Simulation summary

formula  symmetry  system  functional  remark  result
TbNb$_{4}$S$_{8}$  P6$_{3}$/mmc  -  r2SCAN  -  bulk modulus B 77 GPa
Li$_{2}$HgAl$_{2}$S$_{5}$  C222$_{1}$  -  HSE06  -  calculated smallest valence-to-conduction band separation at the same k-point 3.41 eV
La$_{2}$IrO$_{6}$  P2$_{1}$/c  -  r2SCAN  -  calculated density 7.12 g/cm3; energy relative to competing phases -31 meV/atom; atomisation energy per atom 6.03 eV/atom
LiSr4B3N6  Im-3m  -  an estimate of Ce³⁺'s light (r²SCAN+U ΔSCF and a learned potential's force constants)  -  estimated Ce³⁺ Stokes shift 0.21 eV; est. emission FWHM per band (Ce³⁺ doublet, 300 K) 187 meV
Ag$_{16}$CdIn$_{15}$Se$_{16}$S$_{15}$At  P1  -  HSEsol  -  magnetization M 0.00 Bohr magnetons per atom
CsLi3Si4O10  C2/m  -  HSE06  -  calculated energy gap 6.23 eV
Ta$_{4}$Co$_{3}$Au$_{2}$  I4/mcm  (001) surface plane  r2SCAN  -  F adsorption energy (r2SCAN) -0.98 eV
BiScS3  Pnma  -  HSE06+D3  -  calculated smallest valence-to-conduction band separation at the same k-point 2.45 eV; calculated E$_{gap}$ with SO coupling 1.82 eV; calculated density 5.75 g/cm3
Ca$_{14}$Ac$_{7}$P$_{6}$NI$_{28}$  P3  -  an estimate of Ce³⁺'s light (r²SCAN+U ΔSCF and a learned potential's force constants, scaled to measurement)  -  predicted energy of the 5d–4f luminescence of Ce³⁺ 1.91 eV
GaAlO3  R-3  -  HSE06+D3  -  cell volume per atom 8.9 Å³/atom
Cu$_{5}$Be$_{2}$B$_{5}$Te$_{12}$  I-4  -  HSE06  -  calculated energy gap 1.79 eV
YPaAs$_{2}$  I4$_{1}$/amd  -  r2SCAN  the magnetic order is undecided  magnetization M 0.23 Bohr magnetons per atom
LiAg$_{5}$Br$_{6}$  P3m1  -  r²SCAN+D4  -  cell volume per atom 27.6 Å³/atom
In4SeS3  P3m1  -  r²SCAN+rVV10  -  cell volume per atom 27.2 Å³/atom
FeNiSi  Pnma  -  r2SCAN  -  enthalpy of formation -0.27 eV/atom
W$_{8}$MnAl  P4/m  -  r2SCAN  -  site magnetic moment (max.) 3.34 μ_B; volume magnetization μ$_{0M}$ 0.24 T; spin polarization ratio at the Fermi energy (absolute value) 39 %; ferromagnetic stabilization energy relative to the lowest competing magnetic order 21 meV per magnetic atom
LaBeB$_{3}$O$_{7}$  Pc  (101) surface plane  r2SCAN  -  γ$_{surf}$ 1.34 J/m^2
TbYSb$_{2}$  P-3m1  (01-12) surface plane  r²SCAN+rVV10  -  γ$_{surf}$ 1.11 J/m^2
PbGeO4  I41/a  (001) surface  r2SCAN  -  VBM depth below vacuum 8.15 eV
SbAs$_{7}$O$_{20}$  P1  -  HSE06  -  calculated smallest valence-to-conduction band separation at the same k-point 3.98 eV
Li$_{2}$MnW$_{3}$O$_{12}$  P2/c  -  r²SCAN+U  -  calculated density 7.13 g/cm3; energy relative to competing phases 27 meV/atom
Mg$_{8}$ZnMo$_{15}$O$_{32}$  Cm  -  r²SCAN+U  -  cell volume per atom 12.0 Å³/atom
Ru$_{2}$TaSn  I4/mmm  neutral Ru vacancy defect  r²SCAN with the RPA's correction  -  RPA-corrected E$_{f}$(V_Ru) 1.27 eV
AlTiGeO$_{4}$(AsO$_{4}$)  P3$_{1}$  -  HSE06  -  cell volume per atom 15.1 Å³/atom